Calculated properties

According to r2SCAN meta-GGA, a (100)-oriented surface of orthorhombic iridium monosilicide [Pnma] (MnP prototype, axis order b < a < c, 16.6-Å slab, 1×1 relaxation cell, cleavage between planes spaced 0.76 Å, Si termination on both surfaces) has a work function φ of 5.02 eV. Experimentally, IrSi (Pnma) has a work function of 5.08 eV (photoemission in UHV).

According to r2SCAN meta-GGA, a (10$\bar{1}$1)-oriented surface of hexagonal aluminum nitride [P6$_3$mc] (wurtzite structure, 18.9 Å slab, relaxed in the 1×1 cell, cut between atomic planes 0.39 Å apart, with Al outermost on both sides) (remark: may depend on the slab's thickness) has a work function φ (the lower of its 2 distinct values) of 4.02 eV and a work function φ (the higher of its 2 distinct values) of 4.45 eV.

According to r2SCAN meta-GGA, (001) cleavage through a layer of substitutional C on Si sites in tetragonal molybdenum disilicide [I4/mmm] (C11b structure with 2.44 C atoms per nm² (equivalently 1 per 4 2D primitive cells), neutral cell, separation between planes 1.33 Å apart, both faces terminated by Si, relaxed fracture surface with C on it) has a work function φ (of the face with C) of 4.91 eV.

According to r2SCAN+rVV10 on rescaled PBEsol geometries, a (553)-oriented surface of cubic titanium mononitride [Fm$\bar{3}$m] (unreconstructed step, vicinal (111) with Ti-terminated terraces, lowest-energy edge in PBEsol at midway chemical potentials, least-coordinated atom Ti (3 neighbours), 0.67 extra N atoms per period compared with bulk and terraces) (remark: not checked against measurements; run without spin, though a magnetic state lies lower) has a work function φ of 4.39 eV. As measured, TiN (Fm-3m) has a work function of 4.5 eV.

At the RPBE on rescaled PBEsol geometries level, the (11 $\bar{1}$ 1)-oriented surface of cubic nickel [Fm$\bar{3}$m] (unreconstructed (100) vicinal) (remark: not checked against measurements) shows a work function φ of 4.63 eV.

According to r2SCAN meta-GGA, cleavage along a (10$\bar{1}$0) plane decorated with C interstitials in hexagonal tantalum mononitride [P$\bar{6}$m2] (WC-type structure, 2.95 C per nm² or 1 per 4 primitive cells of the plane, neutral cell, cut between atomic planes 1.70 Å apart, with N outermost on one side and Ta on the other, with C on the relaxed surface after cleaving) (remark: r2SCAN probably overstates the clean faces' magnetism; the clean faces are a reconstruction, which may need heat to form) has a work function φ (of the face with C, on the side cut with Ta outermost) of 3.55 eV.

At the r2SCAN+rVV10 on rescaled PBEsol geometries level, a (30$\bar{3}$4)-oriented surface of hexagonal cobalt [P6$_3$/mmc] (unreconstructed stepped surface, (10$\bar{1}$1) terraces with closely spaced top two planes, PBEsol minimum-energy edge termination with 7-fold coordinated Co as its least coordinated atom) (remark: not checked against measurements) shows a work function φ of 4.74 eV. Experimentally, Co (phase not stated) has a work function of 5 eV (typical literature value).

At the r2SCAN meta-GGA level, a (101)-oriented surface of orthorhombic palladium monosilicide [Pnma] (MnP prototype, axis order b < a < c, 16.5-Å slab, 1×1 relaxation cell, cleavage between planes spaced 0.85 Å, Si termination on both surfaces) shows a work function φ of 5.01 eV.

According to LDA on rescaled PBEsol geometries, a (375)-oriented surface of nickel disilicide (structure: fluorite (C1), reconstruction: none, vicinal to: (111), terrace termination: full Si-Ni-Si layer, edge termination: second lowest in PBEsol energy at mid-range μ, least coordinated atom: Si (CN 5), composition: stoichiometric) (remark: not checked against measurements) has a work function φ of 4.98 eV.

According to LDA on rescaled PBEsol geometries, the (3 3 $\bar{1}$)-oriented surface of cubic metallic rhodium [Fm$\bar{3}$m] (unreconstructed (110) vicinal) (remark: not checked against measurements) has a work function φ of 5.11 eV.

According to r2SCAN meta-GGA, a (100)-oriented surface of cubic cadmium selenide [F$\bar{4}$3m] (18.4 Å slab model cleaved between layers separated by 1.53 Å to expose selenium and cadmium on opposite faces, atomic positions optimized in the 1×1 cell) (remark: may depend on the slab's thickness) has a work function φ (on the side cut with Se outermost) of 6.47 eV and a work function φ (on the side cut with Cd outermost) of 3.77 eV.